Simulation summary

compound, space group, system, functional, remark, result, expt.
NaBaAlWO6, #131, -, hybrid DFT (HSE06), -, computed E_g (direct) 3.88 eV, -
BiTe2, P-1, no spin, r2SCAN+rVV10, -, computed E_g (direct) 0.50 eV, -
B2S3, #1, -, hybrid DFT (HSE06), -, computed E_g (direct) 3.77 eV, -
CsInO2, #122, -, hybrid DFT (HSE06), -, computed E_g (direct) 3.37 eV, -
β-cristobalite SiO2, I-42d, -, PBE0, -, computed E_g (direct) 8.36 eV; crystal density 2.16 g/cm³; ΔE vs. competing phases -376 meV/atom, "SiO2 (P42/mnm): optical gap = 8.75 eV (single crystal, 290 K, optical absorption threshold); SiO2 (amorphous, fused quartz fiber): density = 2.2 g/cm³"
rock-salt SrTe, #225, -, DFT (r2SCAN), -, computed E_g (direct) 2.91 eV, smallest direct gap = 3.6 eV (optical spectroscopy)
LiH, #216, -, HSEsol, -, computed E_g (direct) 6.33 eV; crystal density 0.69 g/cm³; ΔE vs. competing phases 64 meV/atom, LiH (Fm-3m): density = 0.78 g/cm³ (relative density)
BeGa2Te2, #141, -, r2SCAN+rVV10, -, computed E_g (direct) 0.48 eV, -
PrZrCl7, #4, -, r2SCAN+rVV10, 4f levels left out, computed E_g (direct) 3.31 eV, -
Mn2Sc2S5, #20, -, r2SCAN+rVV10, -, computed E_g (direct) 1.05 eV, -
CaPtGa2O5, #11, -, DFT (r2SCAN), -, computed E_g (direct) 1.83 eV, -
In5Al7O18, #162, -, hybrid DFT (HSE06), -, computed E_g (direct) 4.48 eV; crystal density 5.56 g/cm³; ΔE vs. competing phases 46 meV/atom, -
RbLi(NO3)2, #122, -, hybrid DFT (HSE06), -, computed E_g (direct) 5.42 eV, -
Cd2PF, #141, -, hybrid DFT (HSE06), -, computed E_g (direct) 2.03 eV, -
Ni2PtO4, #65, -, r2SCAN+U, -, computed E_g (direct) 2.46 eV, -
Rb2TiIr3O12, #166, -, hybrid DFT (HSE06), -, computed E_g (direct) 0.64 eV, -
Ni2Ge3O6(CO3)2, #12, -, r2SCAN+U, -, computed E_g (direct) 3.17 eV; computed fundamental gap including spin–orbit effects 3.16 eV, -
TiGeRuO6, P42nm, -, DFT (r2SCAN), -, computed E_g (direct) 0.90 eV, -
TiO2, #15, -, hybrid DFT (HSE06), -, computed E_g (direct) 4.88 eV, "TiO2 (anatase, I41/amd): smallest direct gap = 3.98 eV (experiment quoted from earlier work)"
ZnCr2Te4, Fd-3m, -, hybrid DFT (HSE06), -, computed E_g (direct) 0.52 eV, -
AgFeO(SeO3), P-1, -, r2SCAN+U+rVV10, -, computed E_g (direct) 2.16 eV, -
K4Cr4Te7Se, R3m, -, hybrid DFT (HSE06), -, computed E_g (direct) 1.01 eV, -
Ca2Ag(PO4)2, #2, -, hybrid DFT (HSE06), -, computed E_g (direct) 2.27 eV, -
Na7VO6, #134, -, hybrid DFT (HSE06), -, computed E_g (direct) 2.87 eV, -
Be4AlHC2O, P63mc, -, hybrid DFT (HSE06), -, computed E_g (direct) 3.87 eV, -
Rb2SnIrO6, Fm-3m, -, hybrid DFT (HSE06), -, computed E_g (direct) 1.50 eV; crystal density 7.44 g/cm³, -
Mg2V3O8, #186, -, hybrid DFT (HSE06), -, computed E_g (direct) 2.41 eV; crystal density 4.01 g/cm³; ΔE vs. competing phases 74 meV/atom, -
Fe7Ta3O18, P312, -, hybrid DFT (HSE06), -, computed E_g (direct) 3.06 eV, -
KSr2OsTc2O9, I4/mmm, -, hybrid DFT (HSE06), -, computed E_g (direct) 2.16 eV; crystal density 6.78 g/cm³; ΔE vs. competing phases 3 meV/atom, -
Cs2Se2O7, #15, -, hybrid DFT (HSE06), -, computed E_g (direct) 5.47 eV; computed fundamental gap including spin–orbit effects 5.43 eV, -
KAgF4, I4/mcm, -, hybrid DFT (HSE06), -, computed E_g (direct) 3.97 eV; computed fundamental gap including spin–orbit effects 3.85 eV, -
BeS, #186, -, hybrid DFT (HSE06), -, computed E_g (direct) 5.73 eV, -